With r²SCAN+rVV10, we obtain for tetragonal MgCdSi2As4 (space group I-4) a ρ of 4.37 g/cc, a decomposition energy (negative if stable) of -1 meV/atom and a cohesive energy per atom of 3.43 eV atom⁻¹.

Calculations on rhombohedral Pb2DyTaO6 (space group R3) with r²SCAN yield a ρ of 9.65 g/cc and a decomposition energy (negative if stable) of 48 meV/atom.

Calculations on orthorhombic MgBeF4 (space group Cmcm) with PBEsol, harmonic yield a PBEsol frequency of the lowest zone-center optical mode (imaginary given as negative) of 136 cm⁻¹, a highest Γ-point phonon frequency without LO-TO splitting (PBEsol) of 938 cm⁻¹, a lowest phonon frequency at cell-doubling q-points (PBEsol, negative if imaginary) of 88 cm⁻¹, a most negative imaginary-mode wavenumber calculated with the PBEsol functional (0 if none) of 0 cm⁻¹, a maximum lattice vibrational frequency at the PBEsol level of 978 cm⁻¹ and a PBEsol mean phonon frequency ⟨ω⟩ of 382 cm⁻¹.

With r²SCAN, we obtain for BaRh2Ge4S6 (space group Pbca) an electron large-polaron effective mass of 0.614 m_e, a hole large-polaron effective mass of 0.753 m_e, a Fröhlich αe of 0.69, an electron Fröhlich polaron binding energy E_pol of 19.4 meV, a Fröhlich hole–LO-phonon coupling constant α of 0.86 and a large hole polaron binding energy of 24.0 meV.

Calculations on tetragonal La4MgO6Te (space group P4/mmm) with DD-r²SCANH with spin-orbit coupling yield a DD-r2SCANH minimum direct gap minus fundamental gap of 0.27 eV.

With r²SCAN, from the Fermi surface, we obtain for tetragonal Zr2NbSi (space group I-4) a mean intraband plasma frequency of 1.28 eV.

With r²SCAN, we obtain for Ca2CdAs2 (space group Cmc21) a magnetic moment per atom of 0.00 μB per atom.

Calculations on orthorhombic LiSr2PdH5 (space group Pmmm) with r²SCAN yield a r2SCAN resistivity of a square wire of width 8 nm at 300 K of 49.0 micro-ohm cm.

Calculations on tetragonal NaMg2Pt2 (space group I4/mmm) with r²SCAN yield a formation energy from the elements of -0.51 eV atom⁻¹.

Calculations on HfIr2 (space group P63/mmc) with GGA-PBE yield a volume of 16.8 A^3/atom.

With GGA-PBEsol, we obtain for AgSe2 (space group Pnnm) a logarithmically averaged phonon energy ħω_log of 8.7 meV, a clean-limit London penetration depth of 53 nm, a coherence length ξ of the defect-free superconductor of 412 nm, a spread of SC gap Δ(k) over the FS of 67 % and a λep⟨(ħω)²⟩ of 80 meV².

Calculations on orthorhombic HBrO (space group P2_12_12_1) (element: O) with BSE on r²SCAN yield an energy of the first O K-edge peak below the conduction band minimum (BSE) of 1.7 eV and a X-ray linear dichroism (XLD) at the oxygen K edge of 8.661 Mb.

With r²SCAN+rVV10, we obtain for trigonal BaSrNH (space group P3m1) a ρ of 4.76 g/cc, a decomposition energy (negative if stable) of 32 meV/atom and a cohesive energy per atom of 3.57 eV atom⁻¹.

With r²SCAN, we obtain for hexagonal Sc3Fe3SiAs2 (space group P-62m) a volume of 15.5 A^3/atom.

With r²SCAN, we obtain for tetragonal Na2LiVO4 (space group I-4) a computed Eg^dir of 4.45 eV.

Calculations on monoclinic TaS2 (space group C2/m) with optB86b-vdW yield a volume of 19.2 A^3/atom. Experiment gives TaS2 (Fmm2) a volume of 35.06 Å³/atom (diffraction).

With r²SCAN+rVV10, we obtain for monoclinic Ge2TeSe (space group P2_1/c) a formation energy from the elements of -0.15 eV atom⁻¹.

Calculations on cubic ZrSb (space group P2_13) with r²SCAN+rVV10 yield a solar absorptance of a flat surface of 51 %, a negative of the ratio of the real to the imaginary part of the permittivity at 532 nm of 0.00, an optical reflectivity at a wavelength of 532 nm of 46 % and a light transmittance τv of a layer of thickness 10 nm under daylight illumination of 26 %.

Calculations on monoclinic PbSn4SiO4(PO4)2 (space group Cc) with r²SCAN+rVV10 yield a modulus of rigidity (G) of 19.5 GPa and a Young's modulus of 44.3 GPa.

With r²SCAN, we obtain for Lu5YNiCu3 (space group P4mm) a volume of 21.1 A^3/atom.

With r²SCAN, we obtain for tetragonal CoNi4Ga6 (space group P4/mmm) a Fermi velocity (RMS average) of 5.20 10⁵ m/s and a plasma energy ratio max(ħω_p)/min(ħω_p) of 1.09.

With r²SCAN with independent particles and HSE06's gap, we obtain for orthorhombic KBaSiP2 (space group Fmmm) (gap: HSE06, wavelength: 589, thickness: 50) a high-frequency dielectric constant ε∞ in the independent-particle approximation of 8.23.

Calculations on V3Te4 (space group C2/m) with GGA-PBEsol yield a ρ of 7.48 g/cc and a total DOS at the Fermi energy of 0.70 per eV per atom.

Calculations on PbZrS3 (space group Pnma) with r²SCAN+rVV10 yield a ρ of 5.50 g/cc, a decomposition energy (negative if stable) of -19 meV/atom and a cohesive energy per atom of 5.03 eV atom⁻¹.